First-principles data

compound & space group & system & method & remark & result & measured \\
\hline
Br1 Li1 & #139 & neutral lithium-on-bromine antisite, biaxially strained by +2% in the (001) plane, supercell of 32 atoms, bromine-rich & PBE & - & energy of formation 7.84 eV & - \\
Nb1 Si6 Ta2 & #21 & vanadium substituting for niobium, 1 of 4 replaced & PBE & - & lattice constant a 4.783 Å; b 8.310 Å; c lattice constant 6.585 Å; average distance from the dopant site to its 10 nearest neighbors 2.661 Å; relative change in volume per atom -0.968 % & - \\
Si7Ge & R3 & P substituting for Ge, 1 in 4 & r2SCAN & - & lattice constant a 9.407 Å; c lattice constant 5.763 Å; average distance from the dopant site to its 4 nearest neighbors 2.351 Å; relative change in volume per atom -1.059 % & - \\
B2 NiAl & #221 & - & LDA & - & density of states within about 0.2 eV of the Fermi energy 0.397 states/eV per atom; average band velocity magnitude at E_F 7.534 10⁵ m/s & - \\
rock-salt BaSe & Fm-3m & (110) surface, 11.6 Å film & HSE06@PBE & - & IP 4.34 eV & BaSe (cubic, Fm-3m): ionisation energy = 4.7 eV (298 K, photoelectric threshold) \\
Mg1 N1 Se3 & #148 & free-standing 2D crystal, layer count 1 & PBE+D3(BJ) & - & mean nearest-neighbor separation 2.053 Å; geometric thickness (center to center of the outermost atoms) 3.318 Å; lattice constant a 5.992 Å & - \\
Al1 Ga2 In1 O6 & #8 & - & mBJ & - & directionally averaged hole effective mass (harmonic mean) 4.259 mₑ & - \\
MgZn3O4 & Amm2 & (010) surface, 11.5 Å film & LDA & doubtful: the gap is so narrow that the bands may be crossed or inverted & calculated smallest direct gap 0.104 eV & Mg0.25Zn0.75O (alloy, wurtzite, P63mc): band gap = 3.8 eV (film, 300 K, optical absorption) \\
rhombohedral BiFeO3 & - & manganese substituting for iron, 1 of 6 replaced & vdW-DF-cx & - & M_tot per cell 1 μB; largest atomic spin magnetic moment 3.748 μB & - \\
Mo1 N2 Nb1(11-20) surface & #187 & slab thickness = 5.9 Å & PBEsol & - & work function φ 4.06 eV & - \\
Mo3 S1 Se3 Te2 & - & free-standing 2D crystal & PBE & doubtful & IP 5.22 eV & - \\
Au1 Si3 Sr1 & #107 & neutral vacancy on the strontium sublattice, supercell size: 25 atoms, reference: pure elements & PBEsol & doubtful: it includes the strain energy of another functional's geometry & energy of formation 3.29 eV & - \\